DFT results

Compound; Symmetry; System; Method; Remark; ω_max(Γ) [cm-1]; experiment
trigonal B3AlP4; #156; -; PET-OMAD-S (machine-learned potential); without LO-TO splitting; 737; -
trigonal TaMoC2; #164; -; DFT (PBEsol); without LO-TO splitting; 668; -
ilmenite magnesium metastannate; -; -; PET-OMAD-S (machine-learned potential); without LO-TO splitting; 610; -
rhombohedral SnPbSe2; #166; -; PET-OMAD-S (machine-learned potential); without LO-TO splitting; 137; -
hexagonal titanium diboride; -; external pressure of 7.5 GPa; DFT (PBEsol); without LO-TO splitting; 934; -
zincblende indium monophosphide; -; -; DFT (PBEsol); without LO-TO splitting; 295; highest zone-centre phonon 302 cm⁻¹ (zinc blende, confocal micro-Raman)
tetragonal rhodium diselenide (RhSe2); #136; -; PET-OMAD-S (machine-learned potential); without LO-TO splitting; 261; -
B2 MnV; -; -; MACE-MPA-0 (machine-learned potential); without LO-TO splitting; 233; -
antifluorite dimagnesium stannide; -; external pressure of 1.5 GPa; PET-OMAD-S (machine-learned potential); without LO-TO splitting; 220; Mg2Sn (antifluorite, Fm-3m) at ambient pressure: highest zone-centre phonon 221 cm⁻¹ (ceramic, 300 K, Raman spectroscopy)
AlB2-type NbB2; P6/mmm; +1% uniaxial strain along [0001], other dimensions held; DFT (PBEsol); without LO-TO splitting; 814; -
hcp lutecium; -; external pressure of 1.5 GPa; DFT (PBEsol); without LO-TO splitting; 133; -
trigonal B2NP; #156; -; PET-OMAD-S (machine-learned potential); without LO-TO splitting; 971; -